Computed values

SrCu2Ge2 (I4/mmm), (100) surface, 4.2 Å film by DFT-PBE -> work function 3.64 eV
PtNiSi2(100) surface (#31), 5.3 Å slab by DFT-r2SCAN -> work function 4.77 eV
WC-type niobium nitride(11-20) surface, 5.9 Å slab by DFT-PBEsol -> work function 4.09 eV; vs experimental value: NbN (phase not stated): work function = 3.92 eV
CdI2-type iron(II) bromide, two-dimensional crystal, 2-layer by rev-vdW-DF2 -> work function 5.42 eV
CsCl-type nickel monoaluminide(110) surface, 6.1 Å slab by DFT-PBEsol -> work function 4.80 eV; vs experimental value: work function = 4.81 eV (CsCl structure (B2), (110) face, photoemission low-energy cutoff)
PdNiSi2(100) surface (#31), 8.5 Å slab by DFT-PBEsol -> work function 4.82 eV
PtPdSi2(110) surface (#26), 9.2 Å slab by DFT-PBEsol -> work function 4.87 eV
AuIn2(110) surface (#225), 4.6 Å slab by DFT-r2SCAN -> work function 4.22 eV
Na6ZnGe2(010) surface (#12), 10.4 Å slab by r²SCAN+D3(BJ) (remark: doubtful) -> work function 3.12 eV
TiNiSi2, film with its surfaces parallel to the (100) planes, around 8 Å in thickness, indices relative to the ordered structure's axes, outermost Ti exchanged for Hf by DFT-PBEsol -> work function 4.11 eV
WGe2 (tungsten digermanide) (#139), (110) surface, 14.0 Å slab by DFT (LDA) -> work function 4.67 eV
Ta2AsP(010) surface (#44), 10.2 Å slab by DFT-PBEsol -> work function 4.74 eV
β-zirconium monosilicide(010) surface, 14.9 Å slab by DFT-PBE -> work function 3.23 eV
rock-salt scandium phosphide(001) surface, 10.6 Å slab by DFT-PBE -> work function 4.38 eV
Pt2Mo-type VNi2 (Immm), (100) surface, 5.0 Å film by DFT-PBE -> work function 4.03 eV
PbSiGe2 (Cm), (010) surface, 8.4 Å film by DFT (LDA) -> work function 4.65 eV
NiRu(11-20) surface (#166), 5.2 Å slab by WC -> work function 4.28 eV
hexagonal sodium antimonide(10-10) surface, 9.2 Å slab by revTPSS -> work function 3.11 eV
WC-type molybdenum phosphide(11-20) surface, 8.1 Å slab by DFT (LDA) -> work function 4.97 eV
W3Mo2(100) surface (#12), 6.4 Å slab by DFT-PBE -> work function 4.33 eV
NbMnP(010) surface (#62), 5.4 Å slab by DFT-r2SCAN -> work function 4.32 eV
NbMo(010) surface (#65), 11.4 Å slab by PW91 -> work function 4.52 eV
WSiC2 (P3m1), (11-20) surface, 7.7 Å film by DFT-PBE -> work function 4.57 eV
PdNiGe2 (Pmn21), (100) surface, 7.0 Å film by DFT-PBEsol -> work function 4.60 eV